## H4SnP2F2 (C2/m)
r²SCAN+D3(BJ) results
mean electron effective mass: 0.30 electron masses

## Cd4S2SeTe (R3m), +1.5% uniaxial strain along [1-100], other dimensions held
r2SCAN meta-GGA results
lowest optical phonon at the zone centre (negative if imaginary): 25.36 cm⁻¹

## barium metaniobate (BaNb2O6) (C2/m, no. 12), uniaxial [001] strain of -1.6%
r2SCAN meta-GGA results
volume: 15.5 Å³ per atom
measured: unstrained BaNb2O6 (P21/c): volume = 13.86 Å³/atom (diffraction)

## LaFeF6 (Fm-3m, no. 225)
r²SCAN+SOC results
calculated band gap: 2.63 eV

## W2Ru2CN (Imm2, no. 44)
DFT-LDA results
density of states within about 0.2 eV of the Fermi level: 0.643 states/eV per atom

## SrFe2S4 (I4/m), on the lattice of BaFe2S4
DFT (PBEsol) results
remark: doubtful: the gap is so narrow that the bands may be crossed or inverted
calculated band gap: 0.10 eV

## MgSn2S2Se (Immm, no. 71)
HSE06 hybrid DFT results
density: 4.815 g/cm³
mean distance to the nearest neighbour: 2.772 Å
lattice constant a: 3.993 Å
lattice constant b: 5.733 Å
lattice constant c: 12.20 Å
mean distance from the Sn site to its 6 nearest neighbours: 2.926 Å

## ZrTa2C2 (Immm)
r²SCAN+SOC results
density of states within about 0.2 eV of the Fermi level: 0.296 states/eV per atom

## hafnium trisulfide (HfS3) (P2_1/m, no. 11), uniaxial [010] strain of +4.5%
rVV10 results
volume: 21.4 Å³ per atom

## In2AlAs3 (C2221), on the lattice of In2AlP3
HSE06 hybrid DFT results
calculated smallest direct gap: 1.839 eV

## Cr3Si-type Nb3Sb
OFR2 results
volume: 18.1 Å³ per atom
measured: volume = 18.19 Å³/atom (diffraction)

## ordered Mg0.5Zn0.5Ga3 (P4/mmm, no. 123)
HSE06 hybrid DFT results
remark: without LO-TO splitting
highest zone-center phonon frequency: 225 cm⁻¹

## FeCu2Ga4 (I4/mmm, no. 139)
PBEsol+SOC results
density of states within about 0.2 eV of the Fermi level: 0.463 states/eV per atom

## IrCuAl2 (Cmme, no. 67)
DFT-LDA results
density of states within about 0.4 eV of the Fermi level: 0.086 states/eV per atom

## Pb2Cd2SSe3 (Pm, no. 6), applied [001]–[010] shear of +2.4%
PET-MAD-S 1.6 (machine-learned potential) results
energy relative to the unstrained cell: 0.886 meV/atom
shear stress: 0.476 GPa

## MgCd3S2Se2 (R3m, no. 160), pressurized to 3 GPa
HISS results
calculated smallest direct gap: 2.303 eV

## VW2NbSi4 (Pmm2, no. 25)
PET-OMat-S (machine-learned potential) results
remark: doubtful: it relaxed to a cell whose proportions differ from the given one's by over 8%
lowest optical phonon at the zone centre (negative if imaginary): 63.51 cm⁻¹

## CaTlSCl (R3m, no. 160)
DFT-LDA results
mean electron effective mass: 1.19 electron masses

## ScCo2Sn (Fm-3m)
r2SCAN meta-GGA results
lowest optical phonon at the zone centre (negative if imaginary): 184.3 cm⁻¹

## BaSiSe3 (C2/m, no. 12)
MACE-MPA-0+D3(BJ) (machine-learned potential) results
formation energy: -1.16 eV per atom

## TiPtAl2 (Fm-3m, no. 225)
r²SCAN+D3(BJ)-ATM results
formation energy: -0.74 eV per atom

## Nb4B2SnSe (P-6m2)
DFT (PBEsol) results
elastic constant C33: 272.2 GPa
elastic constant C44: 140.8 GPa
Poisson's ratio (Hill average): 0.259
longitudinal speed of sound in a polycrystal: 6.176 km/s
transverse speed of sound in a polycrystal: 3.522 km/s
elastic Debye temperature: 468.0 K

## Mg2CdZn2Se5 (R3m, no. 160), (0001) plane strained biaxially by +1.5%
r2SCAN meta-GGA results
strain normal to the (0001) plane: -1.069 %

## Hf3TiBi2P2 (P3m1, no. 156)
DFT (PBEsol) results
elastic constant C33: 193.0 GPa
elastic constant C44: 109.0 GPa
Poisson's ratio (Hill average): 0.263
longitudinal speed of sound in a polycrystal: 4.371 km/s
transverse speed of sound in a polycrystal: 2.480 km/s
elastic Debye temperature: 301.9 K

## In3Al2AsSb4 (R3m), -1% biaxial strain in the (0001) plane
DFT (PBEsol) results
remark: without LO-TO splitting
highest zone-center phonon frequency: 347 cm⁻¹

## magnesium molybdate (MgMoO4) (C2/c, no. 15)
rVV10 results
mean electron effective mass: 2.46 electron masses

## LiCd2AlSe4 (I-4, no. 82), pressurized to 8 GPa
r²SCAN+D4 results
mean electronic relative permittivity: 5.539
long-wavelength refractive index (mean over directions): 2.353
birefringence (extraordinary less ordinary index): -0.043

## Rb2ZnGeSe4 (I-42m)
r2SCAN meta-GGA results
mean electron effective mass: 0.55 electron masses

## Cd4Se2STe (Cmmm, no. 65)
DFT (PBEsol) results
volume: 22.8 Å³ per atom

## BaCdTiSe4 (P4/nbm, no. 125)
r²SCAN+SOC results
formation energy: -1.45 eV per atom

## MnGa (P2_13, no. 198), pressurized to 15 GPa
SOGGA results
volume: 11.8 Å³ per atom

## Ca2Cu2AsSb (P-6m2, no. 187)
MS-PBEl results
density of states within about 0.2 eV of the Fermi level: 0.178 states/eV per atom